ZnMnFe4O8 (space group F-43m) by r2SCAN+U => bulk modulus B 178 GPa
ZnVP2S6 (space group C2) by r2SCAN+rVV10 => bulk modulus B 37 GPa
Mn4YB4 (space group P2/c) by r2SCAN => bulk modulus B 159 GPa
Al2Si2O7 (space group C2/c) by r2SCAN => bulk modulus B 146 GPa
Cu3Ag3P2S8 (space group P1) by r2SCAN => bulk modulus B 71 GPa
ZnTe (space group F-43m), no spin by r2SCAN => bulk modulus B 50 GPa; vs experiment: ZnTe (cubic ZnS type, F-43m): bulk modulus 51 GPa (mean cation polyhedral modulus, equals crystal's by symmetry)
MgBa2H6 (space group P-3m1) by r2SCAN+rVV10 => bulk modulus B 42 GPa
Fe4PrB4 (space group P42/n) by r2SCAN => bulk modulus B 156 GPa
Zn8Pt2Pd (space group Immm) by r2SCAN => bulk modulus B 131 GPa
Ag3Ga (space group P-6m2) by r2SCAN => bulk modulus B 98 GPa
double perovskite MoLa2LiO6 by r2SCAN+U => bulk modulus B 102 GPa
Heusler AlTaNi2 by r2SCAN => bulk modulus B 211 GPa
Ni2FeB (space group Pnma) by r2SCAN => bulk modulus B 225 GPa
(C6H16O2N2)(HI2O6)(IO3) (space group P21) by r2SCAN+rVV10 => bulk modulus B 26 GPa
Fe2ScSi2 (space group I4/mmm) by r2SCAN => bulk modulus B 133 GPa
ZrScSb (space group I4/mmm), no spin by r2SCAN => bulk modulus B 99 GPa
ScTlS2 (space group P63/mmc) by r2SCAN => bulk modulus B 56 GPa
AlAgTeSe (space group Cc) by r2SCAN => bulk modulus B 52 GPa
Cr3BO6 (space group Pnma) by r2SCAN => bulk modulus B 220 GPa
MnRhBi3 (space group Cmmm) by r2SCAN => bulk modulus B 36 GPa
Ni3As2O8 (space group Cmce) by r2SCAN+U => bulk modulus B 151 GPa
HfCs2S3 (space group Cmcm) by r2SCAN => bulk modulus B 25 GPa
NdGa3B4O12 (space group R3) by r2SCAN+rVV10 => bulk modulus B 174 GPa
CuCo2Fe8 (space group C2/m) by r2SCAN => bulk modulus B 180 GPa
spinel Co2MgO4 by r2SCAN => bulk modulus B 215 GPa
BiInTi6 (space group Pm-3) by PBEsol => bulk modulus B 119 GPa
ZnKAs (space group P63/mmc) by r2SCAN => bulk modulus B 36 GPa
K2NiF4-type Ca2GeO4 by r2SCAN => bulk modulus B 155 GPa
Al2NiHf6 (space group Ama2) by r2SCAN => bulk modulus B 125 GPa
In4Rb (space group I4/mmm) by r2SCAN => bulk modulus B 31 GPa
AlZr2N (space group P63/mmc) by PBEsol => bulk modulus B 151 GPa
MnGe (space group P63/mmc) by r2SCAN => bulk modulus B 93 GPa; vs experiment: MnGe (cubic B20, P213): bulk modulus 106 GPa (powder, neutron diffraction under pressure)